Within GFN1-xTB (tight binding), ordered Si₀.₅Ge₀.₅ in R3m, no. 160 is found to have a volume of 23.1 A^3/atom.
Within DFT (PBEsol), Fe₂PtNi in Pmmm, no. 47 (ε_biax = +1% in the (001) plane) is found to have a total magnetic moment per atom of 1.61 μ_B/atom.
Within DFT (LDA), a nanosheet of ordered ZrSe₁.₅S₁.₅ (+1% equibiaxial in-plane strain) (remark: doubtful) is found to have an IP of 5.43 eV.
Within DFT (PBEsol), HfVTiN₃ in P3m1, no. 156 is found to have a DOS within ~0.2 eV of E_F of 0.479 states/eV per atom.
Within DFT (r2SCAN), ScPb₂BiO₆ in Amm2, no. 38 (remark: doubtful: the gap is so narrow that the bands may be crossed or inverted) is found to have a calculated min. direct gap of 0.135 eV.
Within AM05, cubic CsGeI₃ in Pm3̄m, no. 221 is found to have a m_h* (harmonic average over directions) of 0.040 m₀, an arithmetic mean of the Voigt and Reuss shear moduli of 11.70 GPa, an isotropic Young's modulus in the Voigt–Reuss–Hill (VRH) scheme of 29.07 GPa, an elastic stiffness coefficient c11 of 41.53 GPa and an elastic stiffness coefficient c12 of 7.41 GPa.
Within hybrid DFT (HSE06), a nanosheet of CuSe is found to have a calculated energy band gap of 0.00 eV.
ordered NiSi₀.₂₅Ge₀.₇₅ in R3, no. 146 was studied in r2SCAN+rVV10, where its DOS at the Fermi level equals 0.297 states/eV per atom.
Within B3LYP, ordered GaP₀.₆As₀.₄ in I4̄m2, no. 119 (same cell size and shape as In₅P₃As₂) is found to have a calculated energy band gap of 0.35 eV. Experimentally, unstrained GaP0.6As0.4 (alloy, F-43m) has a band gap of 2.1 eV (300 K).
Within HSE06@PBE, K₂Na₂OCl₂ in I4/mmm, no. 139 (same cell size and shape as K₂Na₂OBr₂) is found to have a calculated energy band gap of 2.67 eV.
Within hybrid DFT (HSE06), rhombohedral Al₄C₃ (biaxially strained by +4.5% in the (0001) plane, cell otherwise fixed) is found to have a calculated min. direct gap of 2.779 eV.
Within DFT (r2SCAN), Rb₄MnNi₃F₁₂ in R3̄m, no. 166 is found to have a total magnetic moment per atom of 0.05 μ_B/atom.
Within DFT (PBEsol), ordered Si₀.₇₅Ge₀.₂₅O₂ in C2, no. 5 (remark: doubtful) is found to have a mean Ge-site bond distance (CN = 4) of 1.742 Å.
rhombohedral GeSe was studied in HSE06@PBE, where its calculated min. direct gap equals 0.434 eV. Experimentally, GeSe (Pnma) has a smallest direct gap of 1.15 eV (single crystal, room-temperature absorption).
Within DFT (PBEsol), KPCO in R3m, no. 160 is found to have an enthalpy of formation of -0.59 eV/atom.
Within SevenNet-l3i5 (machine-learned potential), TaWMoAl in F4̄3m, no. 216 is found to have a lowest zone-centre optic mode frequency (negative when imaginary) of 115.2 cm^-1.